Computed values

In the lab, InVO4 (Cmcm) shows a = 5.765, b = 8.542, c = 6.592 Å (on the paper's own axes). In the lab, InVO4 (phase not stated) shows a density of 4.61 g/cm³ (crystalline phase). We ran r2SCAN on CrVO4-type InVO$_4$ and found that its a-axis lattice constant is 5.745 Å, its lattice parameter b is 8.524 Å, its length of lattice vector c is 6.644 Å, its D$_{calc}$ is 4.691 g/cc, its ⟨d$_{NN}$⟩ is 1.776 Å and its avg. distance from In to its 6 NNs is 2.165 Å.
We ran PET-OMat-S (machine-learned potential) on trigonal Mg$_2$HgZn$_3$Se$_6$ (P3m1, trigonal) (remark: without LO-TO splitting) and found that its highest Γ-point phonon frequency is 312 1/cm.